DFT results

HISS run on SnGe2SiSe8 (P-4) finished: calculated bandgap = 3.10 eV
rVV10 run on F1 Ir1 S1 (P3m1) finished: c13 = 33.29 GPa, c33 = 51.85 GPa, c44 = 20.84 GPa, Poisson's ratio (Voigt–Reuss–Hill average) = 0.264
PET-OMat-S (machine-learned potential) run on Ti2BTe (R-3m), on the lattice of Hf2BTe finished: lowest optical phonon frequency at Γ (imaginary shown as negative) = 79.93 1/cm
PBEsol run on Cu2 S3 (Fdd2) (remark: doubtful) finished: hole effective mass (harmonic mean over directions) = 0.697 m_0
r2SCAN run on Hg1 Na2 S1 Se3 Sn1 (Cm) finished: volume = 29.7 Å^3/atom
r2SCAN+rVV10 run on Cl6 Mg1 Rb1 Sb1 (P312) finished: calculated bandgap = 3.76 eV
HSE06+D3 run on fluorite-type SrCl2 (Fm-3m), -2.4% uniaxial strain along [110] finished: calculated bandgap = 6.65 eV [lab value: unstrained SrCl2 (Fm-3m): band gap 7.5 eV (Cl K and L2)]
LDA run on Mg3 O4 Zn1 (Pmmm), -2% [010] uniaxial strain finished: calculated bandgap = 3.17 eV
GW (G0W0 from PBE) run on As1 Ca1 Na1 (F4̄3m) finished: calculated bandgap = 2.43 eV
PBEsol run on Pb3 Sn1 Te4 (R3̄m) (remark: doubtful) finished: CBM effective mass = 0.12 m_0
r2SCAN run on In3GaN2SbP (Cm) finished: volumetric mass density = 5.943 g/cm^3, mean nearest-neighbor separation = 2.215 angstrom, unit-cell edge length a = 14.26 angstrom, b-axis length = 3.910 angstrom, lattice parameter c = 6.735 angstrom, lattice angle β of the conventional cell = 117.7 °
HSE06 run on CoB (cobalt monoboride) (P6₃/mmc) finished: lowest optical phonon frequency at Γ (imaginary shown as negative) = 283.5 1/cm